Computed values

## HInO₂ (space group Pmn2₁, no. 31), (100) surface plane, 10.0 Å thick film
PBE0@PBE results
computed minimum direct energy gap: 4.058 eV
expt.: HInO2 (Pmn21): optical gap = 3.7 eV (at an unstated temperature, by diffuse reflectance, on a powder)

## manganese bismuth (space group P6₃/mmc, no. 194), (101̄0) surface plane, 14.9 Å thick film
DFT (LDA) results
remark: doubtful: it includes the strain energy of another functional's geometry
surface energy per unit area: 0.97 J/m^2

## GeIn2Te4, neutral In-on-Ge antisite in a sheet, 28-atom cell
DFT-r2SCAN results
average DOS within approximately ±0.4 eV of the Fermi level: 0.206 states/eV per atom

## monoclinic dicopper tin trisulfide, (010) surface plane, 5.8 Å thick film
DFT-r2SCAN results
ionisation energy: 5.05 eV
expt.: Cu2SnS3 (Cc): ionisation energy = 5.18 eV (powder, photoemission yield spectroscopy)